DFT results

1. VRh2Pd (No. 123): DFT-PBEsol (remark: without LO-TO splitting) highest Γ-point phonon frequency 241 1/cm
2. zinc telluride (No. 181), biaxial ε∥ = -1.2%, (11-20) plane: BEEF-vdW (remark: without LO-TO splitting) highest Γ-point phonon frequency 179 1/cm; vs experimental value: unstrained ZnTe (zinc blende, F-43m): highest zone-centre phonon = 177 cm⁻¹ (single crystal, 300 K, off-resonance Raman)
3. KTlO2 (R-3m): DFT-PBEsol (remark: without LO-TO splitting) highest Γ-point phonon frequency 415 1/cm
4. ZnAg3 (No. 221): rev-vdW-DF2 (remark: without LO-TO splitting) highest Γ-point phonon frequency 168 1/cm
5. Rb3AlGa2O6 (C2/m): DFT-r2SCAN (remark: without LO-TO splitting) highest Γ-point phonon frequency 569 1/cm
6. zirconium germanate (No. 88), biaxial ε∥ = +1.5%, (001) plane: DFT-HSE06 (remark: without LO-TO splitting) highest Γ-point phonon frequency 784 1/cm; vs experimental value: unstrained ZrGeO4 (I41/a): highest zone-centre phonon = 802 cm⁻¹ (powder, Raman spectroscopy)
7. YCuP (No. 187): DFT-HSE06 (remark: without LO-TO splitting) highest Γ-point phonon frequency 346 1/cm
8. Sc2Te2Se (Cc): PET-OMat-S (machine-learned potential) (remark: without LO-TO splitting) highest Γ-point phonon frequency 264 1/cm
9. B3 beryllium sulfide, under biaxial strain of +3% in the (001) plane, other dimensions fixed: DFT-PBEsol (remark: without LO-TO splitting) highest Γ-point phonon frequency 532 1/cm
10. Na2BaSiSe4 (No. 121): DFT-r2SCAN (remark: without LO-TO splitting) highest Γ-point phonon frequency 407 1/cm
11. InBiO2 (No. 194), biaxial ε∥ = -1.2%, (11-20) plane: DFT-HSE06 (remark: without LO-TO splitting) highest Γ-point phonon frequency 562 1/cm
12. HgP2 (No. 33): DFT-r2SCAN (remark: without LO-TO splitting) highest Γ-point phonon frequency 463 1/cm
13. KInRuH6 (P312): MACE-MPA-0 (machine-learned potential) (remark: without LO-TO splitting) highest Γ-point phonon frequency 1929 1/cm
14. Nb5In3 (No. 65): DFT-r2SCAN (remark: without LO-TO splitting) highest Γ-point phonon frequency 240 1/cm
15. KBiO2 (C2/c), +3% biaxial strain in the (010) plane: DFT-PBEsol (remark: without LO-TO splitting) highest Γ-point phonon frequency 506 1/cm
16. Pb2Zn2Se3Te (No. 160), cell parameters taken from Cd2Zn2Se3Te: DFT-r2SCAN (remark: without LO-TO splitting) highest Γ-point phonon frequency 258 1/cm
17. tungsten digermanide (No. 180): CHGNet 0.3.0 (machine-learned potential) (remark: without LO-TO splitting) highest Γ-point phonon frequency 218 1/cm
18. ZrAuZn4 (No. 191), biaxial ε∥ = +0.8%, (11-20) plane: DFT-r2SCAN (remark: without LO-TO splitting) highest Γ-point phonon frequency 223 1/cm
19. cubic titanium trialuminide: DFT-r2SCAN (remark: without LO-TO splitting) highest Γ-point phonon frequency 362 1/cm
20. FrCsPb2F6 (No. 225), biaxial ε∥ = -0.8%, (111) plane: DFT-HSE06 (remark: without LO-TO splitting) highest Γ-point phonon frequency 417 1/cm
21. InP (P42/mnm): DFT-PBEsol (remark: without LO-TO splitting) highest Γ-point phonon frequency 342 1/cm; vs experimental value: InP (zinc blende (B3), F-43m): highest zone-centre phonon = 306.9 cm⁻¹ (confocal micro-Raman)
22. ordered Mg0.5Zn0.5O (No. 123), +3% [110] uniaxial strain: DFT-PBEsol (remark: without LO-TO splitting) highest Γ-point phonon frequency 510 1/cm
23. PdNiP (No. 189): DFT-PBEsol (remark: without LO-TO splitting) highest Γ-point phonon frequency 346 1/cm
24. SrCaAu2Ga2 (No. 164): DFT-PBEsol (remark: without LO-TO splitting) highest Γ-point phonon frequency 208 1/cm